{"formula": "AlGaMn2", "sg": "No. 47", "case": "treated as non-magnetic", "xc": "RPBE", "V/N [Å3/atom]": 12.7}
{"formula": "epsilon-FeSi", "sg": "P213", "case": "-0.5% biaxial strain in the (111) plane", "measured": "unstrained FeSi (cubic FeSi-type, P213): a = 4.485 Å; unstrained FeSi (cubic, P213): density = 6.1 g/cm³ (298 K)", "xc": "PBE", "unit cell dimension a [Å]": 4.434, "calculated density [g/cm³]": 6.397, "average nearest-neighbor distance ⟨d_NN⟩ [Å]": 2.268, "minimum distance from Si to its nearest neighbors [Å]": 2.265, "d_max from Si to its first coordination shell [Å]": 2.761, "lattice strain perpendicular to the (111) planes [%]": 0.276}
{"formula": "sphalerite (ZnS)", "case": "+0.75% axial strain in the [111] direction", "measured": "unstrained ZnS (F-43m): band gap = 3.7 eV (295 K, optical transmission)", "xc": "GW (G0W0 from PBE)", "calculated minimum direct band gap [eV]": 3.295}
{"formula": "cubic perovskite PbMoO3", "sg": "Pm-3m", "xc": "PBEsol", "V/N [Å3/atom]": 12.5}
{"formula": "CdSiCSe", "sg": "No. 156", "xc": "MACE-MPA-0 (machine-learned potential)", "formation energy per atom [eV/atom]": 0.46}
{"formula": "rock-salt ZrC", "sg": "Fm-3m", "measured": "bulk modulus = 220 GPa (single crystal, 298 K)", "xc": "PET-MAD-S 1.6 (machine-learned potential)", "bulk elastic modulus [GPa]": 210}
{"formula": "rock-salt LiCl", "measured": "melting point = 883 K (α)", "xc": "r2SCAN", "T_m [K]": 829.0}
{"formula": "Cd2Rh", "sg": "No. 123", "xc": "PBE", "average DOS within approximately ±0.2 eV of the Fermi level [states/eV per atom]": 0.350, "mean Fermi velocity ⟨v_F⟩ [10⁵ m/s]": 7.552}